DFT results

compound & symmetry & case & functional & remark & result & measured \\
\hline
Ni2GeO4 & No. 227 & - & r2SCAN+U & - & directionally averaged linear thermal expansion coefficient αL at 100 K 1.6 ×10⁻⁶ K⁻¹; directionally averaged linear thermal expansion coefficient αL at 200 K 4.4 ×10⁻⁶ K⁻¹; directionally averaged linear thermal expansion coefficient αL at room temperature 6.0 ×10⁻⁶ K⁻¹; directionally averaged linear thermal expansion coefficient αL at 400 K 6.8 ×10⁻⁶ K⁻¹; directionally averaged linear thermal expansion coefficient αL at 500 K 7.3 ×10⁻⁶ K⁻¹; directionally averaged linear thermal expansion coefficient αL at 700 K 7.8 ×10⁻⁶ K⁻¹ & - \\
AgNiRuF6 & No. 163 & - & r2SCAN+U & without LO-TO splitting & highest-frequency Γ mode without LO–TO splitting 531 cm⁻¹ & - \\
Gd3NbO7 & P-1 & - & DFT (r2SCAN) & - & vibrational Helmholtz energy A_vib at 50 K 58 meV/atom; vibrational Helmholtz energy A_vib at 100 K 56 meV/atom; vibrational Helmholtz energy A_vib at 200 K 45 meV/atom; vibrational Helmholtz energy A_vib at 298 K 26 meV/atom; vibrational Helmholtz energy A_vib at 600 K -71 meV/atom; vibrational Helmholtz energy A_vib at 1000 K -256 meV/atom & - \\
ZrSnF6 & P2/c & electrons & HSE06 with spin–orbit coupling & - & maximum S²σ/τ at room temperature 11 ×10¹⁰ W/(m K² s); maximum S²σ/τ at 600 K 25 ×10¹⁰ W/(m K² s); maximum S²σ/τ at 900 K 33 ×10¹⁰ W/(m K² s) & - \\
PbCuAsO4 & No. 2 & for T = 300 K & DFT (r2SCAN) & - & median vg (heat carriers, highest-κ direction) 1.7 km/s; τ_median of heat carriers along the axis of largest κ 14 ps & - \\
BaLa2PdO5 & No. 127 & for T = 600 K & DFT (r2SCAN) & - & frequency at 50% cumulative lattice thermal conductivity for 100 nm grains 92 cm⁻¹; frequency at 90% cumulative lattice thermal conductivity for 100 nm grains 374 cm⁻¹ & - \\
BaMnS2 & Pnma & - & r2SCAN+rVV10 & without LO-TO splitting & highest-frequency Γ mode without LO–TO splitting 407 cm⁻¹ & - \\
Ca2PO3N & No. 62 & hole transport & HSE06 with spin–orbit coupling & - & Seebeck coefficient at room temperature and a carrier concentration of 1e+18 cm⁻³ 585 uV/K; Seebeck coefficient at room temperature and a carrier concentration of 1e+19 cm⁻³ 388 uV/K; Seebeck coefficient at room temperature and a carrier concentration of 1e+20 cm⁻³ 194 uV/K; Seebeck coefficient at room temperature and a carrier concentration of 1e+21 cm⁻³ 56 uV/K & - \\
Er2Si2O7 & No. 12 & for T = 600 K & DFT (r2SCAN) & - & frequency at 50% cumulative lattice thermal conductivity for 100 nm grains 77 cm⁻¹; frequency at 90% cumulative lattice thermal conductivity for 100 nm grains 412 cm⁻¹ & - \\
LuAuGe & No. 186 & - & DFT (r2SCAN) & - & volume 19.9 Å^3/atom & volume 19.68 Å³/atom (diffraction) \\
CuMg5O6 & No. 12 & for T = 600 K & DFT (r2SCAN) & - & 50% thermal conductivity accumulation frequency 99 cm⁻¹; 90% thermal conductivity accumulation frequency 371 cm⁻¹ & - \\
YAsOSe2 & No. 129 & - & r2SCAN with spin–orbit coupling & The undoped crystal's own electrons and holes change the coefficient by 10 μV/K or more up to 10¹⁸ per cm³ at 300 K, up to 10¹⁹ at 600 K and up to 10²⁰ at 900 K, and the second set's often at heavier doping and lower temperature too. Those values, of which some even have their sign reversed, hang on the gap, and on giving electrons and holes the same relaxation time. r2SCAN usually makes a gap too narrow & intrinsic carrier concentration at room temperature 1.3e+18 cm⁻³; intrinsic carrier concentration at 600 K 1.4e+19 cm⁻³; intrinsic carrier concentration at 900 K 4.4e+19 cm⁻³ & - \\
MgTi3N & No. 221 & - & DFT (r2SCAN) & - & root-mean-square displacement of Mg along one axis at 298 K 0.075 Å; root-mean-square displacement of Ti along one axis at 298 K 0.072 Å; root-mean-square displacement of N along one axis at 298 K 0.069 Å & - \\
SmBi2O4I & No. 123 & mobile electrons & r2SCAN with spin–orbit coupling & - & Seebeck coefficient at 900 K and a carrier concentration of 1e+18 cm⁻³ -478 uV/K; Seebeck coefficient at 900 K and a carrier concentration of 1e+19 cm⁻³ -284 uV/K; Seebeck coefficient at 900 K and a carrier concentration of 1e+20 cm⁻³ -114 uV/K & - \\
Y3Ag3TiS8 & No. 166 & hole transport & HSE06 with spin–orbit coupling & - & Seebeck coefficient at room temperature and a carrier concentration of 1e+18 cm⁻³ 618 uV/K; Seebeck coefficient at room temperature and a carrier concentration of 1e+19 cm⁻³ 420 uV/K; Seebeck coefficient at room temperature and a carrier concentration of 1e+20 cm⁻³ 224 uV/K; Seebeck coefficient at room temperature and a carrier concentration of 1e+21 cm⁻³ 51 uV/K & - \\
MgCdS2 & No. 160 & - & DFT (r2SCAN) & - & Mg phonon band center 253 cm⁻¹; Cd phonon band center 100 cm⁻¹; S phonon band center 243 cm⁻¹ & - \\